Computed values

* InGa3N4 (space group P3m1): r2SCAN calculated widest band gap in the vicinity of the Fermi level 0.983 eV, calculated occupied-unoccupied gap 0.983 eV [lab value: InGa3N4 (alloy, P63mc): band gap 2.55 eV (film, 105 nm, 295 K, optical transmission)]
* rhombohedral Ga2Al3N4P (space group No. 160): r2SCAN near-Fermi-level density of states (DOS, window half-width ≈ 0.4 eV) 0.062 states/eV per atom